Na<sub>2</sub>V<sub>3</sub>O<sub>7</sub> (space group C2/m, #12) by r²SCAN → bulk modulus 138 GPa
Sr<sub>2</sub>YO<sub>3</sub> (space group Immm, #71) by r²SCAN → bulk modulus 84 GPa
CuMgCdInSe<sub>4</sub> (space group Pc, #7) by r2SCAN+rVV10 → bulk modulus 57 GPa
iron(III) phosphate (FePO<sub>4</sub>) (space group P-1, #2) by r2SCAN+U → bulk modulus 38 GPa; vs observed: FePO4 (P3121): bulk modulus = 24.2 GPa (high-pressure neutron powder diffraction)
Zr<sub>2</sub>FeSi<sub>2</sub> (space group P4/mbm, #127) by r²SCAN → bulk modulus 142 GPa
HfRh<sub>6</sub>Zn<sub>5</sub> (space group Cmmm, #65) by r²SCAN → bulk modulus 196 GPa
rocksalt thulium antimonide by r²SCAN → bulk modulus 67 GPa
PtBe (space group P4/mmm) by r²SCAN → bulk modulus 227 GPa
ZrNb5C6 (space group C2/m) by r²SCAN → bulk modulus 298 GPa
MnNiAl (space group I4mm, #107) by r²SCAN → bulk modulus 122 GPa
Co<sub>13</sub>Pt<sub>3</sub> (space group Imm2, #44) by r²SCAN → bulk modulus 220 GPa
Ba4Mn3O10 (space group Cmce) by r²SCAN → bulk modulus 112 GPa
CuMgFeO<sub>4</sub> (space group Imma, #74) by r2SCAN+U → bulk modulus 171 GPa
Ba4TiNb3O12 (space group Im-3m) by r²SCAN → bulk modulus 182 GPa
Zn2PN3 (space group Cmc21) by r²SCAN → bulk modulus 195 GPa
Rh40Be19Si21 (space group P4/mmm) by r²SCAN → bulk modulus 253 GPa
yttrium dititanate (Y<sub>2</sub>Ti<sub>2</sub>O<sub>7</sub>) (space group P2<sub>1</sub>, #4) by r²SCAN → bulk modulus 172 GPa; vs observed: Y2Ti2O7 (Fd-3m): bulk modulus = 204 GPa (high-pressure X-ray diffraction)
kotulskite (PdTe) (space group P63/mmc) by r²SCAN → bulk modulus 105 GPa
ZrCuIn (space group F-43m, #216) by r²SCAN → bulk modulus 110 GPa
Cd<sub>4</sub>Zn<sub>7</sub>CoMo<sub>12</sub>O<sub>48</sub> (space group P1, #1) by r2SCAN+U → bulk modulus 77 GPa
Mn<sub>7</sub>SF<sub>12</sub> (space group P1, #1) by r2SCAN+U+rVV10 → bulk modulus 40 GPa
Zr<sub>2</sub>MnRu (space group Fm-3m, #225) by r²SCAN → bulk modulus 118 GPa
Ti<sub>2</sub>V<sub>3</sub>S<sub>6</sub> (space group R-3, #148) by r²SCAN → bulk modulus 93 GPa
AgGeAsO6 (space group P312) by r²SCAN → bulk modulus 160 GPa
CsCl-type cesium auride by r²SCAN → bulk modulus 14 GPa
NaSbTe<sub>2</sub> (space group R-3m, #166) by r2SCAN+rVV10 → bulk modulus 34 GPa
NbNSe (space group Pmmn, #59) by r2SCAN+rVV10 → bulk modulus 53 GPa
LiFeP2O7 (space group P21) by r2SCAN+U → bulk modulus 68 GPa
NaLi3Hg2O4 (space group Pm) by r²SCAN → bulk modulus 37 GPa
NaFeAl4O8 (space group P2/m) by r2SCAN+U → bulk modulus 188 GPa
Be2Si (space group Fm-3m) by r²SCAN → bulk modulus 101 GPa
MgFeAlTe4 (space group P3m1) by r²SCAN → bulk modulus 21 GPa